First-principles data

Task: estimate the HSE06 result for Sc₂Sb₃Te₃Br₉ in #157.
Answer: calculated electronic band gap 2.10 eV

Q: What does r2SCAN give for Ag₃RbS₂ in #12?
A: The density is 5.64 g/cm^3, the energy above the convex hull of competing phases is 9 meV per atom and the cohesive energy Ec is 3.04 eV atom⁻¹.

Task: estimate the r2SCAN+U result for Ni₃Zn₄O₈ in #139.
Answer: magnetic moment 0.00 Bohr magnetons per atom

Task: estimate the r2SCAN result for IrF7 in Aea2.
Answer: atomic volume 14.8 Å3/atom

Q: What does r2SCAN+rVV10 give for BiAuCs₂ in #164?
A: The magnetic moment is 0.00 Bohr magnetons per atom.

Q: What does r2SCAN give for LiYScCu2 in P42/mnm (no spin)?
A: The formation energy per atom is -0.11 eV atom⁻¹.

Task: estimate the HSE06 result for cubic RbCdF3 in Pm-3m.
Answer: formation energy per atom -2.56 eV atom⁻¹

Task: estimate the r2SCAN result for OsSbS in #14.
Answer: calculated minimum direct energy gap 1.44 eV
As measured, it has a band gap of 1.2 eV (powder, 300 K, handbook value).

Q: What does r2SCAN give for AlMn₂ThGe in #129?
A: The magnetic moment is 0.00 Bohr magnetons per atom.

Task: estimate the r2SCAN+rVV10 result for RuNiF₆ in #148.
Answer: density 4.91 g/cm^3, energy above the convex hull of competing phases -40 meV per atom and cohesive energy Ec 4.23 eV atom⁻¹

Task: estimate the r2SCAN+rVV10 result for LiRh4As2 in R-3m.
Answer: magnetic moment 0.00 Bohr magnetons per atom

Task: estimate the HSEsol result for stannite-type CdCu₂GeTe₄.
Answer: calculated minimum direct energy gap 0.77 eV, density 6.14 g/cm^3 and energy above the convex hull of competing phases -8 meV per atom
As measured, CdCu2GeTe4 (I-42m) has a density of 6.05 g/cm³ (tetragonal).

Q: What does r2SCAN give for Al₂YGdO₆ in #11?
A: The atomic volume is 10.3 Å3/atom.

Task: estimate the r2SCAN+rVV10 result for caesium silver antimony chloride in #123.
Answer: calculated electronic band gap 0.25 eV

Q: What does r2SCAN give for LaB₂N₃ in #8?
A: The formation energy per atom is -1.49 eV atom⁻¹.

Task: estimate the r2SCAN result for CdSr₃O₄ in #221.
Answer: atomic volume 16.1 Å3/atom

Q: What does r2SCAN+rVV10 give for CsOsO3F3 in R-3m?
A: The calculated electronic band gap is 2.98 eV.

Q: What does r2SCAN give for L21 InHfRh₂?
A: The atomic volume is 16.7 Å3/atom.

Q: What does HSEsol give for Rb₃BAs₂ in #15?
A: The atomic volume is 33.7 Å3/atom.
In the lab, it shows a volume of 34.62 Å³/atom (diffraction).

Task: estimate the r2SCAN result for MnLi₂OS in #74.
Answer: density 3.16 g/cm^3, energy above the convex hull of competing phases 17 meV per atom and cohesive energy Ec 4.09 eV atom⁻¹

Task: estimate the r2SCAN result for Mn₂TcC in #62.
Answer: formation energy per atom 0.01 eV atom⁻¹

Task: estimate the r2SCAN+rVV10 result for Li2Mg4NiMnO8 in I4/mmm.
Answer: formation energy per atom -2.42 eV atom⁻¹

Q: What does HSE06 give for zinc-blende manganous sulfide?
A: The atomic volume is 22.1 Å3/atom.
In experiments on it, the volume is 21.95 Å³/atom (diffraction).

Q: What does PBE give for Li5Mg2Rh2As3 in P3m1?
A: The formation energy per atom is -0.54 eV atom⁻¹.

Task: estimate the r2SCANh result for CdCaSrP₂ in #156.
Answer: formation energy per atom -1.10 eV atom⁻¹

Task: estimate the r2SCAN result for CrBa₄O₅ in #63.
Answer: formation energy per atom -2.61 eV atom⁻¹

Q: What does r2SCAN give for RhMnGe in #62?
A: The atomic volume is 14.9 Å3/atom.
In the lab, RhMnGe (Ima2) shows a volume of 14.71 Å³/atom (diffraction).

Q: What does PBE give for CaAuIn in Pnma?
A: The density is 7.92 g/cm^3, the energy above the convex hull of competing phases is -38 meV per atom, the cohesive energy Ec is 3.10 eV atom⁻¹ and the DOS at EF is 0.46 per eV per atom.

Task: estimate the r2SCAN result for YLa₂C₆ in #12.
Answer: atomic volume 16.0 Å3/atom

Q: What does PBE give for FeHfSb in #62?
A: The formation energy per atom is -0.33 eV atom⁻¹.

Task: estimate the HSE06 result for AcOCl in P4/nmm.
Answer: atomic volume 21.5 Å3/atom
When it is measured, the volume is 21.31 Å³/atom (diffraction).

Q: What does r2SCAN give for Fe₂Mn₂GeP in #174?
A: The density is 7.37 g/cm^3, the cohesive energy Ec is 4.18 eV atom⁻¹ and the DOS at EF is 0.336 per eV per atom.